Calculated properties

Compound, Space group, Case, Theory, Atomic volume [A^3/atom], experimental value
AsAuLa, P6_3/mmc, -, r2SCAN, 23.9, -
HfZrTa2Si2, I4mm, -, PBEsol, 17.6, -
AsBa2, I4/mmm, "biaxial ε∥ = -1.5%, (100) plane", HSE03, 37.4, unstrained AsBa2 (I4/mmm): volume 38.07 Å³/atom (diffraction)
TaNbAl, I4mm, -, rVV10, 17.8, -